DFT-HSE06 gives the (010) surface of monoclinic Ge2Sb2Te5 (GST) in No. 8 (slab thickness = 9.0 Å) an ionization potential of 4.8 eV.
HSE06@PBE predicts that the (001) surface of alpha-cristobalite SiO2 in P41212 (7.0 Å film) has an ionization potential of 9.5 eV. Measurements on SiO2 (amorphous) find an ionisation energy of 9.4 eV.
DFT-r2SCAN predicts that monoclinic Al5As3PSb(010) surface in No. 8 (slab thickness = 4.1 Å) has an ionization potential of 5.9 eV.
DFT-r2SCAN predicts that the (110) surface of InSb (indium antimonide) (slab thickness = 13.8 Å) has an ionization potential of 4.7 eV. When it is measured, the ionisation energy is 4.77 eV (single crystal, (110) face, photoelectric threshold).
DFT-PBE gives the (11-20) surface of rhombohedral ZnSiP2 (zinc silicon phosphide) in No. 160 (slab thickness = 7.6 Å) an ionization potential of 5.3 eV.
DFT (LDA) gives the (0001) surface of α-quartz GeO2 in P3221 (5.7 Å film) an ionization potential of 8.4 eV.
optB88-vdW gives the (010) surface of AlBN2 in Cm (6.7 Å film) an ionization potential of 5.0 eV.
PBE+D3(BJ) predicts that a two-dimensional crystal of 4H-tin disulfide (5-layer-thick film) (remark: doubtful) has an ionization potential of 6.6 eV. Experimentally, SnS2 (P-3m1) has an ionisation energy of 6.54 eV.
rSCAN predicts that orthorhombic HfO4Sn(100) surface in No. 65 (slab thickness = 13.4 Å) has an ionization potential of 7.8 eV.
DFT-r2SCAN predicts that rhombohedral AlInO3(11-20) surface in No. 161 (slab thickness = 7.7 Å) has an ionization potential of 6.8 eV.
DFT-PBE predicts that tetragonal BeO2Zn(110) surface in No. 122 (slab thickness = 6.1 Å) has an ionization potential of 6.2 eV.
DFT-r2SCAN gives the (010) surface of PbTe in P63/mmc (15.5 Å film) an ionization potential of 4.9 eV. When PbTe (Fm-3m) is measured, the ionisation energy is 5 eV (photoemission threshold).
LAK gives cubic silver oxide(111) surface (slab thickness = 8.3 Å) an ionization potential of 5.3 eV.
PBE+D3(BJ) gives a two-dimensional crystal of rhombohedral GaS (gallium(II) sulfide) in No. 166 (3-layer-thick film) an ionization potential of 5.7 eV. In experiments on GaS (P63/mmc), the ionisation energy is 6.5 eV (ultraviolet photoemission in ultrahigh vacuum).
HSEsol gives a sheet of AuI in P42/ncm (2 layers) an ionization potential of 5.5 eV.
DFT-PBEsol gives the (111) surface of cuprite (cuprous oxide) (slab thickness = 7.5 Å) an ionization potential of 5.1 eV. In experiments on the (111) surface of Cu2O (Pn-3m), the ionisation energy is 5.78 eV ((111) face, 90 K, 6 eV laser photoemission).